Calculated properties

orthorhombic InGaAsSb (Pmm2), under biaxial strain of -0.75% in the (010) plane by DFT (LDA) → volume 27.4 Å3/atom
antifluorite Be$_2$C, -2.25% strain applied along the [111] axis by DFT-r2SCAN → volume 6.6 Å3/atom; vs expt.: unstrained Be2C (Fm-3m): volume 6.77 Å³/atom (diffraction)
tetrataenite (NiFe), under biaxial strain of -1% in the (001) plane by EAM (force field) → volume 11.3 Å3/atom; vs expt.: unstrained NiFe (P4/mmm): volume 11.49 Å³/atom (diffraction)
tetragonal Mn$_3$NiN (P$\bar{4}$m2) by MACE-MPA-0 (machine-learned potential) (remark: doubtful) → volume 10.6 Å3/atom; vs expt.: Mn3NiN (Pm-3m): volume 11.74 Å³/atom (diffraction)
monoclinic GaAlSe$_3$ (C2/m) by DFT-PBE → volume 23.1 Å3/atom
Rb2Te (P63/mmc), at 3 GPa by PET-MAD-S 1.6 (machine-learned potential) → volume 36.4 Å3/atom
HfFe2 (Fd-3m) by DFT-r2SCAN → volume 14.5 Å3/atom
orthorhombic ScInAlN$_3$ (Imm2) by DFT-PBE → volume 11.1 Å3/atom
monoclinic Si$_2$GeP$_4$ (P2$_1$/m) by DFT-PBE → volume 22.5 Å3/atom
trigonal FeNiTe$_2$ (P$\bar{3}$m1) by DFT-PBEsol → volume 17.1 Å3/atom
LiBaP (P-62m), +0.8% biaxial strain in the (0001) plane by MACE-MPA-0 (machine-learned potential) → volume 25.9 Å3/atom
Mo2Si3Ge (Amm2) by PET-OMAD-S (machine-learned potential) → volume 13.7 Å3/atom
monoclinic GeSi$_5$ (C2/m) by DFT-PBEsol → volume 20.5 Å3/atom
zinc-blende CdS by PBEsol+D3(BJ) → volume 23.8 Å3/atom; vs expt.: volume 24.81 Å³/atom (diffraction)
orthorhombic Ba$_2$CaNb$_3$O$_9$ (Cmmm) by DFT-PBEsol → volume 13.2 Å3/atom
hexagonal TiSe (P6$_3$/mmc), under biaxial strain of +2.4% in the (0001) plane by DFT-PBEsol → volume 17.0 Å3/atom; vs expt.: unstrained TiSe (P63/mmc): volume 17.06 Å³/atom (diffraction)